Simulation summary

Q: What does DFT (r2SCAN) give for hexagonal MoTiP2 (P6_3/mmc)?
A: The C33 is 374.4 GPa, the C44 is 180.0 GPa, the Hill-averaged Poisson ratio is 0.241, the longitudinal sound velocity v_l (polycrystalline) is 7.561 km s⁻¹, the transverse elastic wave velocity in the polycrystal is 4.418 km s⁻¹ and the Debye temperature from elastic constants is 594.5 K.

Q: What does hybrid DFT (HSE06) give for BaVAs2O8 (C2/m) (at 15 GPa)?
A: The calculated energy band gap is 2.72 eV.

Q: What does DFT (r2SCAN) give for MgCuAgZn6 (Cm) (+1.5% biaxial strain in the (010) plane) (remark: doubtful)?
A: The strain energy is 2.640 meV/atom.

Task: estimate the DFT (r2SCAN) result for Ni2AgCu4 (Imm2).
Answer: mean density of states in a window of roughly ±0.2 eV centred on E_F 0.535 states/eV per atom

Q: What does CHGNet 0.3.0 (machine-learned potential) give for tetragonal Ta4BaC6 (P4/mmm) (+2% uniaxial strain along [110])?
A: The cell volume per atom is 15.3 Å³/atom.

Q: What does DFT-PBEsol give for monoclinic Ag2SiTe3 (Cc) (remark: doubtful: the gap is so narrow that the bands may be inverted)?
A: The effective mass of electrons is 0.05 m_e.

Task: estimate the rVV10 result for C30H12O4 (P-1) (at 4 GPa).
Answer: cell volume per atom 8.2 Å³/atom
When C30H12O4 (P-1) at ambient pressure is measured, the volume is 9.88 Å³/atom (298 K, diffraction).

Task: estimate the DFT (r2SCAN) result for TiW5 (C2/m).
Answer: mean density of states in a window of roughly ±0.2 eV centred on E_F 0.446 states/eV per atom, shear modulus (VRH average) 126.0 GPa, aggregate Young's modulus Y (VRH) 328.1 GPa, Hill-averaged Poisson ratio 0.302, longitudinal sound velocity v_l (polycrystalline) 5.125 km s⁻¹ and transverse elastic wave velocity in the polycrystal 2.729 km s⁻¹

Task: estimate the DFT (r2SCAN) result for cubic BiPbAg4 (F-43m).
Answer: mass density 10.81 g/cc, avg. NN distance r_NN 3.007 Å, a-axis lattice constant 8.046 Å and Pb-site bond length averaged over the 16 nearest neighbours 3.372 Å

Task: estimate the MACE-MPA-0 (machine-learned potential) result for Sc2CoAs (Amm2) (+1.2% biaxial strain in the (010) plane).
Answer: cell volume per atom 17.7 Å³/atom

Q: What does DFT-PBEsol give for CrPt5P (P4/mmm) (spins alternating (100) planes)?
A: The cell volume per atom is 14.8 Å³/atom.

Q: What does DFT (LDA) give for monoclinic VMnCoS4 (Cm) (spins parallel)?
A: The largest atomic spin magnetic moment is 1.005 μB.

Q: What does DFT-PBEsol give for cubic CuCo7 (Fm-3m)?
A: The mass density is 9.453 g/cc, the avg. NN distance r_NN is 2.454 Å, the a-axis lattice constant is 6.942 Å and the Co-site bond length averaged over the 12 nearest neighbours is 2.454 Å.

Task: estimate the GLLB-SC result for orthorhombic MoTa2O8 (Cmm2) (at 15 GPa) (remark: doubtful).
Answer: effective mass of electrons 0.68 m_e

Task: estimate the MS-PBEl result for hexagonal Fe6BSi2 (P-62m).
Answer: mean density of states in a window of roughly ±0.2 eV centred on E_F 0.429 states/eV per atom, spin polarisation of the electronic states near the Fermi level -39.42 % and largest atomic spin magnetic moment 2.302 μB

Task: estimate the DFT (r2SCAN) result for Ag12NiIn3 (P4/mmm) (+1.2% uniaxial strain along [001]).
Answer: cell volume per atom 17.7 Å³/atom

Q: What does DFT (r2SCAN) give for rhombohedral CrVO2 (R-3m) (on the lattice of VMoO2)?
A: The magnetic moment is 1.25 μB per atom.

Task: estimate the DFT-PBEsol result for orthorhombic AuAg3Ti3 (Cmmm) (-2.4% biaxial strain in the (010) plane).
Answer: mean density of states in a window of roughly ±0.4 eV centred on E_F 0.615 states/eV per atom, spin polarisation of the electronic states near the Fermi level 8.70 %, largest atomic spin magnetic moment 0.536 μB, strain energy 9.963 meV/atom and half-trace of the in-plane stress tensor (compression negative) -3.740 GPa

Task: estimate the DFT (r2SCAN) result for ScZnGaO4 (R3m) (+2.4% biaxial strain in the (0001) plane).
Answer: a-axis lattice constant 3.360 Å, c 24.99 Å, mass density 4.975 g/cc, avg. NN distance r_NN 1.976 Å, shortest Sc–neighbor distance in the first coordination shell 2.164 Å and longest Sc–X distance (X = first-shell neighbor) 2.174 Å

Task: estimate the DFT (r2SCAN) result for monoclinic KRbS5 (Cm) (on the lattice of RbKSe5).
Answer: effective mass of electrons 1.27 m_e

Q: What does MGGAC give for MgHg2ZnO4 (Pmm2)?
A: The mean density of states in a window of roughly ±0.2 eV centred on E_F is 0.088 states/eV per atom.

Task: estimate the DFT (LDA) result for cubic IrS2 (Pa-3).
Answer: bulk modulus B_0 198 GPa

Q: What does hybrid DFT (HSE06) give for cubic Zn3CuBa (Pm-3m) (on the lattice of BaPtZn3)?
A: The bulk modulus B_0 is 34 GPa.

Task: estimate the hybrid DFT (HSE06) result for Li4In2Al2Se3S5 (P1).
Answer: calculated energy band gap 3.68 eV

Task: estimate the DFT-PBEsol result for BaAuBi (P63/mmc).
Answer: calculated energy band gap 0.00 eV

Q: What does DFT (r2SCAN) give for monoclinic ordered MoTe1.25S0.75 (Cm) (+3% shear strain between [001] and [010])?
A: The calculated minimum direct band gap is 1.081 eV.

Q: What does DFT (r2SCAN) give for cubic SnSc3 (Pm-3m) (on the lattice of Ti3Sn)?
A: The C44 is 85.93 GPa, the Hill-averaged Poisson ratio is 0.347, the longitudinal sound velocity v_l (polycrystalline) is 6.164 km s⁻¹, the transverse elastic wave velocity in the polycrystal is 2.981 km s⁻¹ and the Debye temperature from elastic constants is 380.9 K.

Q: What does DFT (r2SCAN) give for β′-ZnCu?
A: The cell volume per atom is 12.5 Å³/atom.
Experiment gives ZnCu (Pm-3m) a volume of 12.77 Å³/atom (diffraction).

Task: estimate the RS-DDH result for tetragonal CdAgCsSe2 (I-4m2) (on the lattice of CsAgCdTe2).
Answer: calculated energy band gap 1.60 eV

Q: What does B3LYP give for cubic perovskite TiBaO3 (at 8 GPa)?
A: The calculated minimum direct band gap is 3.686 eV.
Experiment gives TiBaO3 (Pm-3m) at ambient pressure a band gap of 3.41 eV (thermal gap from high-temperature equilibrium conductivity (above 600 C), conductivity minimum vs PO2).

Q: What does r2SCAN+rVV10 give for trigonal ZrTaHf2S8 (P3m1)?
A: The C33 is 39.71 GPa, the C44 is 11.44 GPa and the Hill-averaged Poisson ratio is 0.219.

Task: estimate the r2SCAN+D3(BJ)-ATM result for C6H6N2OS2 (P21) (at 0.5 GPa).
Answer: cell volume per atom 10.9 Å³/atom
Experiment gives C6H6N2OS2 (P21) at ambient pressure a volume of 11.79 Å³/atom (203 K, diffraction).